Calculated properties

| crystal | symmetry | system | functional | remark | result | observed |
|---|---|---|---|---|---|---|
| V$_4$HfS$_5$Se$_5$ | P3m1, No. 156 | - | PBE+D3(BJ) | - | mean atomic volume 18.6 Å³ per atom | - |
| ZnCdTe$_2$ | P3m1, No. 156 | -0.8% (0001) biaxial strain | MACE-MPA-0+D3(BJ) (machine-learned potential) | - | ΔE vs. the undeformed cell 1.063 meV atom⁻¹; average in-plane stress (tensile positive) -0.686 GPa | - |
| Nb$_3$Hf$_5$N$_8$ | P2/m, No. 10 | -1.5% axial strain in the [100] direction | DFT (PBE) | - | D(E) averaged from about 0.4 eV below to about 0.4 eV above E$_F$ 0.324 states/eV per atom; ΔE vs. the undeformed cell 2.749 meV atom⁻¹; stress along the uniaxial loading direction (positive for tension) -5.031 GPa | - |
| W$_2$Se$_3$Te | - | 2D sheet, both in-plane lattice constants changed by +1.6% | HSE06 hybrid DFT | - | calculated minimum direct energy gap 1.732 eV | - |
| NiVI$_2$F | C2/m, No. 12 | - | DFT-LDA | - | D(E) averaged from about 0.4 eV below to about 0.4 eV above E$_F$ 0.870 states/eV per atom; maximum site-projected spin moment 2.403 μ_B | - |
| Bi-IV | - | -0.5% (100) biaxial strain | DFT (PBEsol) | - | distance from Bi to its farthest first-shell neighbor 3.721 Å; relative change in the (100) interplanar spacing 0.567 % | - |
| cubic pyrochlore Nb$_2$Pb$_2$O$_7$ | - | - | DFT-LDA | - | hole effective mass m$_h$* harmonically averaged over directions 1.788 m0 | - |
| Zn$_7$S$_6$Se | Imm2, No. 44 | - | DFT-LDA | without LO-TO splitting | top zone-centre optical mode 371 cm-1 | - |
| CrKCsF$_5$ | Cmcm, No. 63 | - | r2SCAN meta-GGA | - | net spin moment 0.38 Bohr magnetons per atom | - |
| BN | Fmm2 | -3.6% biaxial strain in the (010) plane | rev-vdW-DF2 | - | calculated energy gap 3.54 eV | unstrained BN (hexagonal layered, P63/mmc): band gap 6.08 eV (two-photon excitation spectroscopy) |
| 10H-SiC | P3m1, No. 156 | at p = 5 GPa | GFN1-xTB (tight binding) | - | mean atomic volume 11.0 Å³ per atom | SiC (P3m1) at ambient pressure: volume 10.34 Å³/atom (diffraction) |
| Ti$_2$LiYO$_6$ | Pmn2$_1$, No. 31 | - | HSE06 hybrid DFT | - | calculated minimum direct energy gap 4.501 eV | - |
| NiRu$_5$Ge$_3$Si$_3$ | Imm2, No. 44 | +0.8% axial strain in the [010] direction | DFT (PBEsol) | - | D(E) averaged from about 0.4 eV below to about 0.4 eV above E$_F$ 0.425 states/eV per atom; ΔE vs. the undeformed cell 0.493 meV atom⁻¹; stress along the uniaxial loading direction (positive for tension) 1.576 GPa | - |
| SiCO$_4$ | Cmmm, No. 65 | at p = 2 GPa | rev-vdW-DF2 | - | calculated minimum direct energy gap 1.966 eV | - |
| CuAl$_2$ | P4/mmm, No. 123 | at p = 9 GPa | DFT (PBE) | - | D(E) averaged from about 0.2 eV below to about 0.2 eV above E$_F$ 0.264 states/eV per atom | - |
| VS2 | - | sheet, +3% uniaxial strain in its plane, at right angles to a shortest lattice vector, other dimensions held | revPBE | doubtful | ΔE vs. the undeformed cell 7.062 meV atom⁻¹ | - |
| Hf$_3$Si$_3$N$_8$ | Pm, No. 6 | - | DFT (PBEsol) | - | theoretical density 6.534 g/cc; average nearest-neighbour interatomic distance 1.819 Å; lattice constant a 8.088 Å; lattice constant b 3.145 Å; unit-cell parameter c 8.158 Å; conventional unit cell angle β 116.3 deg | - |
| SnSi$_7$ | R3, No. 146 | - | CHGNet 0.3.0 (machine-learned potential) | without LO-TO splitting | top zone-centre optical mode 335 cm-1 | - |
| α-MgCl$_2$ | - | - | PBE+D3(BJ) | without LO-TO splitting | top zone-centre optical mode 348 cm-1 | - |
| In6P3As2Sb | P-4m2 | - | DFT (PBEsol) | - | lattice constant a 4.275 Å; unit-cell parameter c 18.11 Å; theoretical density 5.284 g/cc; average nearest-neighbour interatomic distance 2.593 Å; minimum first-shell distance around P 2.568 Å; distance from P to its farthest first-shell neighbor 2.570 Å | - |
| CuBaSF | P4/nmm, No. 129 | - | HSE06 hybrid DFT | - | calculated minimum direct energy gap 2.744 eV | band gap 3.2 eV (optical measurement) |
| Cu2InGaO4 | P-3m1 | - | r2SCAN+rVV10 | - | mean atomic volume 12.1 Å³ per atom | - |
| AuInCr4S8 | F-43m | no spin | r2SCAN meta-GGA | doubtful: it includes the strain energy of another functional's geometry | energy referenced to the state obtained from a ferromagnetic (FM) initial guess 1409 meV per Cr atom | - |
| TiZrBa$_2$O$_6$ | Fm$\bar{3}$m, No. 225 | -1.5% axial strain in the [111] direction | rigid-ion Morse (force field) | - | ΔE vs. the undeformed cell 2.551 meV atom⁻¹; stress along the uniaxial loading direction (positive for tension) -3.982 GPa | - |